Simulation summary

At the r2SCAN level, cubic ThMnCo4 (F-43m) shows a maximum local moment m_max of 3.95 μB, a μ0M of 1.24 T, an absolute value of the spin polarization at EF of 82 % and a lowest energy among non-FM spin configurations, referenced to FM of 68 meV per magnetic atom.

At the r2SCAN level, Cu3NiO4 (P-1) shows a maximum local moment m_max of 1.55 μB and a μ0M of 0.15 T.

According to r2SCAN, KCr2F6 (Cmcm) has a maximum local moment m_max of 3.04 μB, a μ0M of 0.00 T and a lowest energy among non-FM spin configurations, referenced to FM of -11 meV per magnetic atom.

At the r²SCAN+rVV10 level, monoclinic Y3Br4 (P21/m) (remark: the magnetic order is undecided) shows a maximum local moment m_max of 0.17 μB, a μ0M of 0.00 T and a lowest energy among non-FM spin configurations, referenced to FM of 0.0 meV per magnetic atom.

At the r²SCAN+U level, monoclinic Fe2VO5 (C2/c) shows a maximum local moment m_max of 3.86 μB, a μ0M of 0.00 T and a lowest energy among non-FM spin configurations, referenced to FM of -101 meV per magnetic atom.

At the r²SCAN+rVV10 level, hexagonal La5Pb3I (P63/mcm) shows a maximum local moment m_max of 0.35 μB, a μ0M of 0.08 T, an absolute value of the spin polarization at EF of 93 % and a lowest energy among non-FM spin configurations, referenced to FM of 28 meV per magnetic atom.

According to r2SCAN, tetragonal Mg7Ni2O10 (P4/mmm) has a maximum local moment m_max of 1.76 μB, a μ0M of 0.00 T and a lowest energy among non-FM spin configurations, referenced to FM of -178 meV per magnetic atom.

At the PBE level, rhombohedral RbCaU2S4 (R-3m) shows a maximum local moment m_max of 2.31 μB, a μ0M of 0.35 T, an absolute value of the spin polarization at EF of 80 % and a lowest energy among non-FM spin configurations, referenced to FM of 0.0 meV per magnetic atom.

At the r2SCAN level, tetragonal Fe2UO6 (P42/mnm) shows a maximum local moment m_max of 3.83 μB, a μ0M of 0.00 T and a lowest energy among non-FM spin configurations, referenced to FM of -183 meV per magnetic atom.

At the r²SCAN+rVV10 level, trigonal Ni2MnS3 (P-3m1) shows a maximum local moment m_max of 3.67 μB, a μ0M of 0.00 T, an absolute value of the spin polarization at EF of 0.0 % and a lowest energy among non-FM spin configurations, referenced to FM of -61 meV per magnetic atom.

According to r2SCAN, trigonal Mn3Fe2Se6 (P-3m1) has a maximum local moment m_max of 4.37 μB, a μ0M of 0.00 T and a lowest energy among non-FM spin configurations, referenced to FM of -192 meV per magnetic atom.

At the r2SCAN level, cubic Ba2AgTaO6 (Fm-3m) shows a maximum local moment m_max of 0.64 μB, a μ0M of 0.00 T and a lowest energy among non-FM spin configurations, referenced to FM of -113 meV per magnetic atom.

According to PBEsol, rhombohedral LiLa2NiO6 (R-3) has a maximum local moment m_max of 0.20 μB, a μ0M of 0.11 T, an absolute value of the spin polarization at EF of 80 % and a lowest energy among non-FM spin configurations, referenced to FM of 19 meV per magnetic atom.

At the r2SCAN level, monoclinic MnCoIrSi (P21/m) shows a maximum local moment m_max of 3.47 μB, a μ0M of 1.18 T, an absolute value of the spin polarization at EF of 87 % and a lowest energy among non-FM spin configurations, referenced to FM of 55 meV per magnetic atom.

According to r2SCAN, tetragonal ZrCr4As2 (P42/mnm) has a maximum local moment m_max of 2.86 μB, a μ0M of 0.00 T, an absolute value of the spin polarization at EF of 0.0 % and a lowest energy among non-FM spin configurations, referenced to FM of -303 meV per magnetic atom.

According to HSE06, tetragonal Ba2Cu3O4Cl2 (I4/mmm) has a maximum local moment m_max of 0.72 μB, a μ0M of 0.05 T and a lowest energy among non-FM spin configurations, referenced to FM of -107 meV per magnetic atom. In the lab, it shows an ordered moment of 0.58 μB (for Cu, 5 K, neutron powder diffraction).

At the r²SCAN+rVV10 level, monoclinic Na2TcO3 (C2/m) shows a maximum local moment m_max of 1.70 μB, a μ0M of 0.00 T and a lowest energy among non-FM spin configurations, referenced to FM of -41 meV per magnetic atom.

According to r2SCAN, leningradite (PbCu3V2O8Cl2) has a maximum local moment m_max of 0.67 μB, a μ0M of 0.00 T and a lowest energy among non-FM spin configurations, referenced to FM of -11 meV per magnetic atom.

At the HSE06+D3 level, monoclinic MnNb2S4 (Pc) shows a maximum local moment m_max of 4.25 μB, a μ0M of 0.00 T and a lowest energy among non-FM spin configurations, referenced to FM of -30 meV per magnetic atom.

At the r²SCAN+U level, Cs2LiMnCl6 (I4/mmm) shows a maximum local moment m_max of 3.82 μB, a μ0M of 0.17 T and a lowest energy among non-FM spin configurations, referenced to FM of 5 meV per magnetic atom.

According to r2SCAN, tetragonal Na4CoO4 (P-421c) has a maximum local moment m_max of 2.97 μB, a μ0M of 0.50 T and a lowest energy among non-FM spin configurations, referenced to FM of 1 meV per magnetic atom.

According to r2SCAN, Heusler Fe2VGa has a maximum local moment m_max of 2.19 μB, a μ0M of 0.00 T, an absolute value of the spin polarization at EF of 0.0 % and a lowest energy among non-FM spin configurations, referenced to FM of -70 meV per magnetic atom.

At the r2SCAN level, orthorhombic TaMn2Pt3Sb3 (Imm2) shows a maximum local moment m_max of 4.30 μB, a μ0M of 0.00 T and a lowest energy among non-FM spin configurations, referenced to FM of -29 meV per magnetic atom.

At the r²SCAN+rVV10 level, monoclinic MnRh2Se4 (C2/m) shows a maximum local moment m_max of 4.17 μB, a μ0M of 0.00 T and a lowest energy among non-FM spin configurations, referenced to FM of -42 meV per magnetic atom.